DFT results

Within HSE06, trigonal BaSi2 in P-3m1 (-1% uniaxial strain along [1-100]) is found to have an average DOS within approximately ±0.2 eV of the Fermi level of 0.207 states/eV per atom and a ⟨vF⟩ of 6.749 10⁵ m/s. Within PET-OMat-S (machine-learned potential), Se3 Sn2 Zn1 in #71 (remark: without LO-TO splitting) is found to have an ω_max(Γ) of 141 cm-1. Co2 Fe1 In2 Ir2 Mn1 in #115 (P-4m2 order with 33% unlike pairs) was studied in vdW-DF2 (remark: doubtful: it includes the strain energy of another functional's geometry), where its total energy minus that of the P-4m2 configuration in which 100% of pairs are unlike equals -22.44 meV per atom. TiSi2 in P6422 was studied in PET-OMat-S (machine-learned potential), where its E_f equals -0.53 eV per atom. Experimentally, TiSi2 (Fddd) has a formation enthalpy of -170 kJ/mol (give or take 0.029, by high-temperature calorimetry). Within LAK, BaSrTiSe4 in P21/m is found to have a CBM effective mass of 1.34 m_e. Au1 Cu2 Ga1 Sc4 in #166 was studied in MACE-MPA-0 (machine-learned potential) (remark: without LO-TO splitting), where its ω_max(Γ) equals 184 cm-1. NaNbS2 in P-6m2 (-2% biaxial strain in the (0001) plane) was studied in r2SCAN+D3(BJ), where its mh* (harmonic average over directions) equals 0.698 m_e, its ΔE vs. the undeformed cell equals 9.921 meV per atom and its average in-plane stress (tensile positive) equals -4.644 GPa. Ti3TaAl2N2 in P3m1 was studied in PBEsol, where its average DOS within approximately ±0.4 eV of the Fermi level equals 0.421 states/eV per atom. Within HSE12, Cu2 Se4 Si1 Zn1 in #31 (at 0.5 GPa) is found to have a threshold energy for strong absorption (10 per micrometer) of 3.541 eV, a reflectivity at 589 nm of 22.40 %, a refractive index at a wavelength of 589 nm of 2.797, a k (589 nm) of 0.002, a refractive index at a wavelength of 193 nm of 2.671 and a k (193 nm) of 1.511. Within vdW-DF3-opt2, B2 Co2 Sr1 in #70 is found to have an average DOS within approximately ±0.2 eV of the Fermi level of 0.266 states/eV per atom. Cu1 H1 in #186 (+1.2% biaxial strain in the (0001) plane) was studied in PBEsol, where its lattice strain Δd/d0 of the (0001) planes equals -1.700 %. Ga1 Ge1 Mn1 in #129 (+2% biaxial strain in the (001) plane) was studied in optB88-vdW, where its average DOS within approximately ±0.2 eV of the Fermi level equals 0.726 states/eV per atom, its spin polarisation in the vicinity of the Fermi level equals -60.72 % and its largest on-site spin moment equals 1.682 μ_B. Measurements on unstrained Ga1 Ge1 Mn1 (Cu2Sb type, P4/nmm) find an ordered moment of 1.66 μB (for Mn, M(I) site). Within rVV10, C38H22 in P21/c (remark: doubtful: the cell isn't fully relaxed; without LO-TO splitting) is found to have an ω_max(Γ) of 3132 cm-1. Hg2 S2 Sn1 Te1 in #139 (at 3 GPa) was studied in PBEsol, where its volume equals 23.0 Å3/atom. Bi1 Mn2 Na3 O6 in #12 was studied in PBEsol+SOC, where its magnetic moment per atom equals 0.00 μB per atom. Within HSE06, RhMn in Pm-3m is found to have a magnetic moment per atom of 2.23 μB per atom. Within BEEF-vdW, Al7 P6 Sb1 in #8 (-0.75% uniaxial strain along [010]) (remark: doubtful) is found to have a CBM effective mass of 0.34 m_e. Within BEEF-vdW, C3 Mo1 Ta1 Ti2 in #1 is found to have an average DOS within approximately ±0.4 eV of the Fermi level of 0.420 states/eV per atom. Ca1 Cu2 O4 Zn1 in #47 was studied in LDA, where its average DOS within approximately ±0.2 eV of the Fermi level equals 0.444 states/eV per atom. Within SCAN, In3 Ni1 Sc4 in #123 (no spin) is found to have an average DOS within approximately ±0.4 eV of the Fermi level of 0.668 states/eV per atom. Au2 In2 Sr1 in #129 was studied in MS1, where its average DOS within approximately ±0.2 eV of the Fermi level equals 0.433 states/eV per atom. In2 S3 Se3 Zr2 in #6 was studied in PBEsol, where its average DOS within approximately ±0.2 eV of the Fermi level equals 0.524 states/eV per atom. Within r2SCAN, Si1 Ta3 in #82 is found to have a volume of 16.8 Å3/atom. Ge2 Pd6 Sc1 in #189 was studied in PBEsol, where its elastic stiffness c33 equals 170.6 GPa, its elastic stiffness c44 equals 54.62 GPa, its isotropic Poisson ratio (VRH) equals 0.371, its polycrystalline longitudinal sound velocity equals 4.678 km s⁻¹, its transverse sound velocity vt of the polycrystalline aggregate equals 2.119 km s⁻¹ and its θD from the mean sound velocity equals 288.0 K.